DFT results

crystal, symmetry, method, result, measured
filled skutterudite Fe4CeP12, -, r2SCAN+rVV10, bulk modulus B 173 GPa, "bulk modulus 162 GPa (filled skutterudite, high-pressure X-ray diffraction)"
EuF3, Pnma, HSEsol, atomic volume 12.4 Å3/atom, volume 12.74 Å³/atom (diffraction)